{"compound": "ordered EuHf0.5Zr0.5O3", "space_group": "I4/m", "method": "DFT-PBE", "largest atom-resolved magnetic moment [μ_B]": 6.70, "saturation magnetic polarisation Js [T]": 1.17, "energy by which FM order is favored over the best competing order [meV per magnetic atom]": 0.0}
{"compound": "K2Fe3As4", "space_group": "Ibam", "method": "DFT-r2SCAN", "largest atom-resolved magnetic moment [μ_B]": 2.74, "saturation magnetic polarisation Js [T]": 0.00, "energy by which FM order is favored over the best competing order [meV per magnetic atom]": -245}
{"compound": "MnP-type FeS", "observed": "FeS (P-62c): ordered moment 3.21 μB (for Fe)", "method": "r²SCAN+rVV10", "largest atom-resolved magnetic moment [μ_B]": 3.16, "saturation magnetic polarisation Js [T]": 0.00, "unsigned degree of spin polarisation at EF [%]": 0.0, "energy by which FM order is favored over the best competing order [meV per magnetic atom]": -199}
{"compound": "BaCo2O3(CO3)", "space_group": "P-3", "method": "r²SCAN+U", "largest atom-resolved magnetic moment [μ_B]": 2.63, "saturation magnetic polarisation Js [T]": 0.00, "energy by which FM order is favored over the best competing order [meV per magnetic atom]": -7}
{"compound": "PtTcF8", "space_group": "C2", "method": "DFT-r2SCAN", "largest atom-resolved magnetic moment [μ_B]": 1.51, "saturation magnetic polarisation Js [T]": 0.00, "energy by which FM order is favored over the best competing order [meV per magnetic atom]": -5.2}
{"compound": "Ta7V2O9", "space_group": "C2", "method": "DFT-PBE", "largest atom-resolved magnetic moment [μ_B]": 0.87, "saturation magnetic polarisation Js [T]": 0.00, "unsigned degree of spin polarisation at EF [%]": 0.0, "energy by which FM order is favored over the best competing order [meV per magnetic atom]": -10}
{"compound": "Ba3Mn2O8", "space_group": "R-3m", "method": "DFT-PBE", "largest atom-resolved magnetic moment [μ_B]": 1.35, "saturation magnetic polarisation Js [T]": 0.00, "energy by which FM order is favored over the best competing order [meV per magnetic atom]": -6}
{"compound": "LiTi2V2O6", "space_group": "C2/m", "method": "DFT-r2SCAN", "largest atom-resolved magnetic moment [μ_B]": 1.86, "saturation magnetic polarisation Js [T]": 0.00, "energy by which FM order is favored over the best competing order [meV per magnetic atom]": -223.8}
{"compound": "Sr2Mn3As2O2", "space_group": "I4/mmm", "observed": "ordered moment 3.4 μB (for Mn, 4 K, neutron powder diffraction)", "method": "DFT-r2SCAN", "largest atom-resolved magnetic moment [μ_B]": 3.87, "saturation magnetic polarisation Js [T]": 0.00, "unsigned degree of spin polarisation at EF [%]": 0.0, "energy by which FM order is favored over the best competing order [meV per magnetic atom]": -306}
{"compound": "Gd2LuRhS6", "space_group": "P2_1/c", "method": "DFT-r2SCAN", "remark": "the magnetic order is undecided", "largest atom-resolved magnetic moment [μ_B]": 6.97, "saturation magnetic polarisation Js [T]": 0.00, "energy by which FM order is favored over the best competing order [meV per magnetic atom]": 0.0}
{"compound": "ZnFeO3", "space_group": "R3", "method": "r²SCAN+U", "largest atom-resolved magnetic moment [μ_B]": 3.90, "saturation magnetic polarisation Js [T]": 0.93, "energy by which FM order is favored over the best competing order [meV per magnetic atom]": 2}
{"compound": "Fe3Co4Al", "space_group": "R-3m", "method": "DFT-r2SCAN", "largest atom-resolved magnetic moment [μ_B]": 3.07, "saturation magnetic polarisation Js [T]": 1.91, "unsigned degree of spin polarisation at EF [%]": 89, "energy by which FM order is favored over the best competing order [meV per magnetic atom]": 101}
{"compound": "Cs2NiO3", "space_group": "Cmcm", "method": "r²SCAN+U", "largest atom-resolved magnetic moment [μ_B]": 1.86, "saturation magnetic polarisation Js [T]": 0.00, "energy by which FM order is favored over the best competing order [meV per magnetic atom]": -246}
{"compound": "GdYTi3N5", "space_group": "R3m", "method": "DFT-r2SCAN", "remark": "the magnetic order is undecided", "largest atom-resolved magnetic moment [μ_B]": 6.88, "saturation magnetic polarisation Js [T]": 0.00, "unsigned degree of spin polarisation at EF [%]": 0.0}
{"compound": "CrVO3(OH)", "space_group": "Pm", "method": "r²SCAN+U+rVV10", "largest atom-resolved magnetic moment [μ_B]": 2.40, "energy by which FM order is favored over the best competing order [meV per magnetic atom]": 23.4}
{"compound": "GdMg3Ag4", "space_group": "Im-3m", "method": "DFT-r2SCAN", "largest atom-resolved magnetic moment [μ_B]": 7.24, "saturation magnetic polarisation Js [T]": 0.58, "unsigned degree of spin polarisation at EF [%]": 18, "energy by which FM order is favored over the best competing order [meV per magnetic atom]": 35}
{"compound": "Bi3Ni2TaO9", "space_group": "P2_12_12_1", "method": "r²SCAN+U", "largest atom-resolved magnetic moment [μ_B]": 1.70, "saturation magnetic polarisation Js [T]": 0.00, "energy by which FM order is favored over the best competing order [meV per magnetic atom]": -39}
{"compound": "U3Ir3Sb4", "space_group": "I-43d", "method": "DFT-PBE", "largest atom-resolved magnetic moment [μ_B]": 1.62, "saturation magnetic polarisation Js [T]": 0.07, "unsigned degree of spin polarisation at EF [%]": 28, "energy by which FM order is favored over the best competing order [meV per magnetic atom]": -9}
{"compound": "Cu4NiGe2S7", "space_group": "C2", "method": "DFT-r2SCAN", "largest atom-resolved magnetic moment [μ_B]": 1.20, "saturation magnetic polarisation Js [T]": 0.00, "unsigned degree of spin polarisation at EF [%]": 0.0, "energy by which FM order is favored over the best competing order [meV per magnetic atom]": -11}
{"compound": "Hf2MnCu", "space_group": "P4/mmm", "method": "DFT-r2SCAN", "largest atom-resolved magnetic moment [μ_B]": 3.31, "saturation magnetic polarisation Js [T]": 0.32, "unsigned degree of spin polarisation at EF [%]": 32, "energy by which FM order is favored over the best competing order [meV per magnetic atom]": 15}
{"compound": "Cr(NH2)2", "space_group": "C2/c", "method": "r²SCAN+rVV10", "largest atom-resolved magnetic moment [μ_B]": 2.94, "saturation magnetic polarisation Js [T]": 0.00, "energy by which FM order is favored over the best competing order [meV per magnetic atom]": -155}
{"compound": "NaIr4Ga2", "space_group": "P4_2/mnm", "method": "DFT-r2SCAN", "largest atom-resolved magnetic moment [μ_B]": 0.36, "saturation magnetic polarisation Js [T]": 0.16, "unsigned degree of spin polarisation at EF [%]": 28, "energy by which FM order is favored over the best competing order [meV per magnetic atom]": 10}
{"compound": "NaGdTe2", "space_group": "R-3m", "method": "DFT-r2SCAN", "largest atom-resolved magnetic moment [μ_B]": 7.03, "saturation magnetic polarisation Js [T]": 0.00, "energy by which FM order is favored over the best competing order [meV per magnetic atom]": -1}
{"compound": "CoMnF6", "space_group": "P312", "method": "r²SCAN+U", "largest atom-resolved magnetic moment [μ_B]": 2.63, "saturation magnetic polarisation Js [T]": 0.78, "energy by which FM order is favored over the best competing order [meV per magnetic atom]": 5}
{"compound": "LiEuBr3", "space_group": "Pnma", "method": "DFT-r2SCAN", "remark": "the magnetic order is undecided", "largest atom-resolved magnetic moment [μ_B]": 6.91, "saturation magnetic polarisation Js [T]": 0.61, "energy by which FM order is favored over the best competing order [meV per magnetic atom]": 0.0}
{"compound": "KMnVO4", "space_group": "I-4", "method": "r²SCAN+U", "largest atom-resolved magnetic moment [μ_B]": 3.94, "saturation magnetic polarisation Js [T]": 0.00, "energy by which FM order is favored over the best competing order [meV per magnetic atom]": -8}
{"compound": "LiAu2CrF6", "space_group": "Fm-3m", "method": "r²SCAN+U", "remark": "the magnetic order is undecided", "largest atom-resolved magnetic moment [μ_B]": 2.40, "saturation magnetic polarisation Js [T]": 0.00, "energy by which FM order is favored over the best competing order [meV per magnetic atom]": 0.0}
{"compound": "Sr2CoO4", "space_group": "P2_1/m", "method": "DFT-r2SCAN", "largest atom-resolved magnetic moment [μ_B]": 2.93, "saturation magnetic polarisation Js [T]": 0.00, "energy by which FM order is favored over the best competing order [meV per magnetic atom]": -15}
{"compound": "FeV2Se4", "space_group": "P2/m", "method": "DFT-r2SCAN", "largest atom-resolved magnetic moment [μ_B]": 3.53, "saturation magnetic polarisation Js [T]": 0.00, "unsigned degree of spin polarisation at EF [%]": 88}
{"compound": "BaTcSbF", "space_group": "P4/nmm", "method": "DFT-r2SCAN", "remark": "the magnetic order is undecided", "largest atom-resolved magnetic moment [μ_B]": 1.06, "saturation magnetic polarisation Js [T]": 0.13, "unsigned degree of spin polarisation at EF [%]": 12, "energy by which FM order is favored over the best competing order [meV per magnetic atom]": 0.0}
{"compound": "Hf4Fe5Co2Ni", "space_group": "P2", "method": "DFT-r2SCAN", "largest atom-resolved magnetic moment [μ_B]": 2.50, "saturation magnetic polarisation Js [T]": 0.80, "unsigned degree of spin polarisation at EF [%]": 41, "energy by which FM order is favored over the best competing order [meV per magnetic atom]": 83}
{"compound": "FeTiTaO6", "space_group": "P4_2nm", "method": "DFT-PBE", "largest atom-resolved magnetic moment [μ_B]": 3.76, "saturation magnetic polarisation Js [T]": 0.00, "energy by which FM order is favored over the best competing order [meV per magnetic atom]": -9}